Computed values

Task: estimate the mTASK result for CaSn2S3 (space group I4/mmm, no. 139) (remark: doubtful: the k-mesh, or the interpolation on it, may be too coarse).
Answer: strong-absorption onset (α = 10 μm⁻¹) 1.352 eV

Q: What does HSE give for Pb4CdSTe4 (space group R3m, no. 160)?
A: The cell volume per atom is 31.5 Å^3/atom.

Q: What does HISS give for SnGe3SeTe3 (space group Pm) (-1.5% biaxial strain in the (001) plane)?
A: The calculated energy band gap is 0.44 eV.

Q: What does PET-OMat-S (machine-learned potential) give for V4InGa (space group C2/m, no. 12)?
A: The K0 is 137 GPa.

Task: estimate the r²SCAN result for Sn2TaNbO7 (space group Cm, no. 8) (+2% [001] uniaxial strain).
Answer: mean transverse strain ε_trans -0.586 %

Q: What does r²SCAN give for SrMgNI (space group P-6m2, no. 187)?
A: The direction-averaged hole mass mh (harmonic mean) is 0.542 m0.

Task: estimate the HSE06+D3(BJ) result for CuSnO3 (space group Pmma, no. 51).
Answer: largest on-site spin moment 0.789 μ_B

Q: What does r²SCAN+D3(BJ)-ATM give for InTaO4 (space group Cmmm, no. 65) (remark: without LO-TO splitting)?
A: The ω_max(Γ) is 817 cm⁻¹.
As measured, InTaO4 (P2/c) has a highest zone-centre phonon of 829 cm⁻¹ (powder, Raman scattering).

Task: estimate the GGA-PBEsol result for MgZnHg2S4 (space group Cm, no. 8).
Answer: volumetric mass density 5.585 g/cm3, ⟨dNN⟩ 2.409 Å, length of lattice vector a 13.31 Å, length of lattice vector b 4.016 Å, lattice constant c 6.988 Å and ∠(a, c) of the conventional cell 99.86 deg

Task: estimate the r²SCAN result for La3PAs2 (space group Immm, no. 71).
Answer: lowest ω_opt(Γ) (< 0 if imaginary) 95.19 cm⁻¹

Q: What does AFQMC give for tetragonal SiS2 (space group I-42d)?
A: The atomization energy per atom is 4.365 eV/atom.
In the lab, SiS2 (Ibam) shows a cohesive energy of 4.21 eV per atom (heats of formation).

Task: estimate the HISS result for ScCu3Ga2O6 (space group P-3m1, no. 164).
Answer: calculated direct band gap 4.315 eV

Q: What does CAM-B3LYP give for CrCdInF6 (space group P312, no. 149)?
A: The calculated energy band gap is 7.06 eV.

Q: What does r²SCAN give for MgSnN2 (space group I-42d, no. 122) (+1% [100] uniaxial strain)?
A: The strain energy per atom is 0.380 meV atom⁻¹ and the axial stress under uniaxial loading (tensile positive) is 0.972 GPa.

Task: estimate the HSE result for CsRbS (space group F-43m, no. 216).
Answer: K0 17 GPa

Task: estimate the PET-OMAD-S (machine-learned potential) result for Ge3Se4O2 (space group P1, no. 1) ((010) biaxial strain, ε = +1.2%).
Answer: cell volume per atom 22.9 Å^3/atom

Task: estimate the GGA-PBEsol result for AgZrSe2 (space group P-3m1, no. 164) (remark: without LO-TO splitting).
Answer: ω_max(Γ) 229 cm⁻¹

Q: What does r²SCAN give for MgScPdNi (space group F-43m)?
A: The lowest ω_opt(Γ) (< 0 if imaginary) is 116.8 cm⁻¹, the λep is 0.350 and the electron mean free path λ (300 K) is 7.899 nm.

Task: estimate the r²SCAN result for B2PSb (space group R3m) (+2% uniaxial strain along [11-20]).
Answer: mean transverse strain ε_trans -0.273 %

Task: estimate the MS1 result for SrSc2O4 (space group Ama2).
Answer: calculated direct band gap 4.021 eV

Task: estimate the r²SCAN+SOC result for BaSrF2 (space group C2/m, no. 12).
Answer: cell volume per atom 28.4 Å^3/atom

Task: estimate the HSE result for CsRb3Tl2In2Te4 (space group Pm, no. 6).
Answer: lowest ω_opt(Γ) (< 0 if imaginary) 19.12 cm⁻¹

Q: What does HSE give for ZrCu2Ge (space group Fm-3m, no. 225)?
A: The calculated energy band gap is 0.00 eV.

Task: estimate the r²SCAN result for SrIrSi (space group P4/nmm, no. 129).
Answer: near-Fermi-level density of states (DOS, window half-width ≈ 0.2 eV) 0.468 states/eV per atom, direction-averaged Drude plasma frequency 3.541 eV, bare in-plane plasma frequency ωp,ab 3.235 eV, c-axis unscreened plasma energy 4.084 eV, ⟨ρλ⟩ (orientational average) 20.69 10⁻¹⁶ Ω m² and basal-plane ρλ 24.03 10⁻¹⁶ Ω m²

Task: estimate the r²SCAN result for RbK2LaCl6 (space group R3, no. 146).
Answer: length of lattice vector a 7.835 Å, volumetric mass density 2.372 g/cm3, ⟨dNN⟩ 2.909 Å, smallest first-neighbour distance of chlorine 2.805 Å and distance from Cl to its farthest first-shell neighbor 3.217 Å

Task: estimate the r²SCAN result for Ga7As5Sb2 (space group I-4m2).
Answer: cell volume per atom 24.4 Å^3/atom

Task: estimate the AM05 result for LiAgZn2 (space group Fm-3m, no. 225).
Answer: cell volume per atom 14.2 Å^3/atom

Q: What does r²SCAN give for Ga2PAs (space group P3m1) (-0.5% biaxial strain in the (0001) plane)?
A: The cell volume per atom is 21.3 Å^3/atom.

Task: estimate the r²SCAN result for CaInAsO (space group P63mc, no. 186).
Answer: formation energy -1.63 eV/atom

Task: estimate the PET-OMAD-S (machine-learned potential) result for ZrPtSn (space group F-43m, no. 216).
Answer: K0 132 GPa

Task: estimate the OFR2 result for HfAs2 (space group P4/nmm, no. 129).
Answer: cell volume per atom 18.5 Å^3/atom

Q: What does HSE give for Mg3ZnS4 (space group I-42m)?
A: The calculated energy band gap is 4.20 eV.